Computed values

When Pt₁₄VNb in P1̄, no. 2 is calculated with DFT-r2SCAN, the cell volume per atom is 15.2 Å³/atom. When monoclinic Ga2S3 in Cc is calculated with DFT-r2SCAN, the cell volume per atom is 21.9 Å³/atom. When it is measured, the volume is 21.34 Å³/atom (294 K, diffraction). When SnAl₂ZnN₄ in Pm, no. 6 (Pm order with 46% unlike pairs) is calculated with DFT-PBEsol, the cell volume per atom is 11.9 Å³/atom. When Ag₂CdBaTe₂F₂ in P4mm, no. 99 is calculated with DFT-r2SCAN, the cell volume per atom is 22.8 Å³/atom.